First-principles data

Measurements on unstrained GaAsO4 (P3121) find a volume of 13.61 Å³/atom (173 K, diffraction). MACE-MPA-0 (machine-learned potential) gives α-GaAsO4 (P3121) (-3% biaxial strain in the (11-20) plane) a volume of 14.5 Å³ per atom. PBE+U gives Co4MnSbO8 (C2/m) a formation energy of -1.63 eV per atom. In experiments on unstrained W0.5Mo0.5S2 (alloy, P63/mmc), the smallest direct gap is 1.85 eV (photoluminescence). PBE+D3(BJ) gives ordered W0.5Mo0.5S2 (R3m) ((0001) in-plane biaxial strain of +1.5%) a calculated smallest direct gap of 1.390 eV. PBEsol gives TaNbCN (P3m1) ((0001) in-plane biaxial strain of +1.2%) a volume of 10.9 Å³ per atom. PBE predicts that TiVSi4 (Amm2) has a density of 4.261 g/cm³, a mean distance to the nearest neighbour of 2.484 Å, a lattice constant a of 3.568 Å, a lattice constant b of 3.484 Å, a lattice constant c of 13.24 Å and a mean distance from the V site to its 10 nearest neighbours of 2.610 Å. mBJ gives InGaAlSb3 (P3m1) a mean electron effective mass of 0.06 electron masses. MACE-MPA-0 (machine-learned potential) predicts that ordered Mg0.25Zn0.75O (Pm) (P = 8 GPa) has a volume of 11.7 Å³ per atom. PBE+D3 gives ordered Sn0.25Ge0.25Si0.5O2 (Pmmm) a volume of 9.7 Å³ per atom. Measurements on SiC (phase not stated) find a formation enthalpy of -65.3 kJ/mol (298 K). PBEsol predicts that 8H-SiC (P63mc) has a formation energy of -0.27 eV per atom. Stillinger-Weber (force field) gives ordered Hg0.25Zn0.75S (P3m1) a volume of 21.1 Å³ per atom. PBE+D3(BJ) predicts that ordered In0.5Ga0.5S0.25Se0.75 (P3m1) has a mean electron effective mass of 0.11 electron masses. LDA predicts that In4TeSeS2 (P3m1) has a bulk modulus of 36 GPa. WC gives Cd3Se2Te (P3m1) (P3m1 site ordering, fraction of unlike pairs = 33%) (remark: doubtful: it includes the strain energy of another functional's geometry) a formation energy of -0.48 eV per atom. PBEsol predicts that LiLaW2Se8 (I-4) has a mean electron effective mass of 0.78 electron masses. GFN1-xTB (tight binding) gives MoSSe (Cm) ((100) in-plane biaxial strain of -3.6%) (remark: doubtful) a mean electron effective mass of 0.79 electron masses. HSE06@PBE predicts that ZnSnO2 (Imma) (P = 2 GPa) has a calculated smallest direct gap of 2.458 eV. WC gives LaPd2Ge3 (P6/mmm) a density of states within about 0.2 eV of the Fermi level of 0.408 states/eV per atom. PBE gives ordered K0.5Na0.5ZnF3 (Fm-3m) (-3% uniaxial strain parallel to [001]) a hole mass (harmonic mean over directions) of 1.110 m_e, an energy relative to the unstrained cell of 4.608 meV/atom and a uniaxial stress, positive in tension of -3.451 GPa. PET-OMat-S (machine-learned potential) gives InGa2As2Sb (Imm2) (-1% biaxial strain in the (001) plane) a lowest optical phonon at the zone centre (negative if imaginary) of 48.32 cm⁻¹. GFN1-xTB (tight binding) gives WMoSe4 (P-6m2) (+2.25% biaxial strain in the (0001) plane) a volume of 20.1 Å³ per atom. HSE06@PBE predicts that Cd2HfGeO6 (R3) has a calculated smallest direct gap of 3.502 eV. rev-vdW-DF2 predicts that WS3 (P6/mmm) has a density of states within about 0.4 eV of the Fermi level of 0.556 states/eV per atom. PBEsol predicts that TaCo6Ge6 (P6/mmm) has a density of states within about 0.4 eV of the Fermi level of 0.737 states/eV per atom. PBEsol+D3(BJ) gives a two-dimensional (2D) nanosheet of InSe (ε_biax = +2% in plane) an energy relative to the unstrained cell of 5.716 meV/atom and a mean in-plane stress, positive in tension of 1.362 N/m.